DFT results

In2Al2N3P [Cm]; PBEsol; volume: 15.0 Å^3/atom
TiNiAl2 [Cmcm]; PET-OMat-S (machine-learned potential); softest optical mode frequency at q = 0 (negative if unstable): 139.2 1/cm
Cr₂InB₂ [Cmmm]; PBEsol; softest optical mode frequency at q = 0 (negative if unstable): 114.4 1/cm
Mg3Hf2TiIr3Ga3 [Imm2]; MACE-MPA-0+D3(BJ) (machine-learned potential); ΔE_f: -0.56 eV atom⁻¹
In3GaSe2S2 [R3m]; DD-RSH-CAM+SOC; calculated bandgap energy: 1.76 eV
HfScTa₄ [F4̄3m]; r2SCAN; ΔE_f: 0.19 eV atom⁻¹
orthorhombic barium indium oxide, ε = +2.4% along [100], all other strain components zero; B3LYP; calculated smallest direct gap: 2.427 eV [experiment: Ba2In2O5 (Ima2): optical gap = 2.94 eV (at an unstated temperature, by diffuse reflectance spectroscopy, on a polycrystal)]
ZrIrSb [F-43m], -1.2% biaxial strain in the (001) plane; PET-OMat-S+D3(BJ) (machine-learned potential); volume: 20.5 Å^3/atom